Simulation summary

## In2GaAlSb4 (space group Pmm2)
r2SCAN results
cell volume per atom: 31.9 A^3/atom

## GeSiN2O (space group Cc)
r2SCAN results
cell volume per atom: 12.8 A^3/atom

## AuAgSn3 (space group C2), +1.5% uniaxial strain along [100]
PBEsol results
cell volume per atom: 23.1 A^3/atom

## Mg3P2 (space group P-3m1), under biaxial strain of -0.5% in the (0001) plane
PBE results
cell volume per atom: 20.0 A^3/atom
lab value: unstrained Mg3P2 (Pn-3m): volume 20.75 Å³/atom (diffraction)

## rutile SnO2 (space group P42/mnm), +2% uniaxial strain along [100]
MACE-MPA-0 (machine-learned potential) results
cell volume per atom: 12.6 A^3/atom
lab value: unstrained SnO2 (P42/mnm): volume 11.91 Å³/atom (diffraction)

## RuCo3Si8 (space group R-3m), at 6 GPa
GFN1-xTB (tight binding) results
cell volume per atom: 13.9 A^3/atom

## T2-Mo5B2Si, under 10 GPa pressure
PBEsol results
cell volume per atom: 12.0 A^3/atom
lab value: Mo5B2Si (I4/mcm) at ambient pressure: volume 12.46 Å³/atom (diffraction)

## Fe11TiDy (space group Imm2)
PBE results
cell volume per atom: 13.0 A^3/atom